DFT results

Task: estimate the PBEsol result for CsIF2 (R-3m).
Answer: atomic volume 26.3 Å^3/atom

Q: What does PET-OMat-S (machine-learned potential) give for Pt6ZnSn (P4/mmm) (-2.4% uniaxial strain along [001])?
A: The atomic volume is 15.9 Å^3/atom.

Task: estimate the PET-MAD-S 1.6 (machine-learned potential) result for IrSn2 (Fm-3m).
Answer: atomic volume 21.6 Å^3/atom
Experimentally, it has a volume of 21.22 Å³/atom (diffraction).

Task: estimate the r2SCAN result for zinc blende hafnium(IV) carbide (F-43m).
Answer: atomic volume 15.8 Å^3/atom

Q: What does PET-MAD-S 1.6 (machine-learned potential) give for HfMo2N3 (C2/m) (C2/m order with 33% unlike pairs)?
A: The atomic volume is 10.7 Å^3/atom.

Q: What does PBEsol give for Heusler Ni2MnSn (Fm-3m)?
A: The atomic volume is 13.2 Å^3/atom.
In experiments on Ni2MnSn (Fm-3m), the volume is 13.85 Å³/atom (diffraction).

Task: estimate the rev-vdW-DF2 result for Sn3PtSe8 (P-3m1) (-2% biaxial strain in the (0001) plane).
Answer: atomic volume 24.3 Å^3/atom

Q: What does PBEsol give for InCu2 (P6/mmm)?
A: The atomic volume is 14.6 Å^3/atom.

Task: estimate the TPSS result for niobium monoarsenide (I41md) (+1.2% uniaxial strain along [001]).
Answer: atomic volume 17.8 Å^3/atom
As measured, unstrained NbAs (I41md) has a volume of 17.39 Å³/atom (diffraction).

Q: What does MACE-MPA-0+D3(BJ) (machine-learned potential) give for Ce2HfO6 (P-3m1)?
A: The atomic volume is 12.5 Å^3/atom.

Task: estimate the PET-OMat-S (machine-learned potential) result for Cu2Co5Ni (P4/mmm).
Answer: atomic volume 11.1 Å^3/atom

Q: What does PBE give for PtSi4 (P4/nbm) (-1.5% uniaxial strain along [100])?
A: The atomic volume is 15.2 Å^3/atom.

Task: estimate the PET-MAD-S 1.6+D3(BJ) (machine-learned potential) result for ordered Cd0.2Hg0.8Se (R3m).
Answer: atomic volume 29.1 Å^3/atom

Task: estimate the PBE+U result for Rb2Cr4O9 (P42/m).
Answer: atomic volume 16.7 Å^3/atom

Task: estimate the EAM (force field) result for hexagonal Mg2Ni (P6222) (remark: doubtful: it relaxed to a cell whose proportions differ from the given one's by over 8%).
Answer: atomic volume 19.2 Å^3/atom
In the lab, Mg2Ni (P6222) shows a volume of 17.17 Å³/atom (diffraction).

Task: estimate the PET-MAD-S 1.6 (machine-learned potential) result for B2 AgLa (-1% biaxial strain in the (001) plane).
Answer: atomic volume 27.3 Å^3/atom
In experiments on unstrained AgLa (Pm-3m), the volume is 26.58 Å³/atom (diffraction).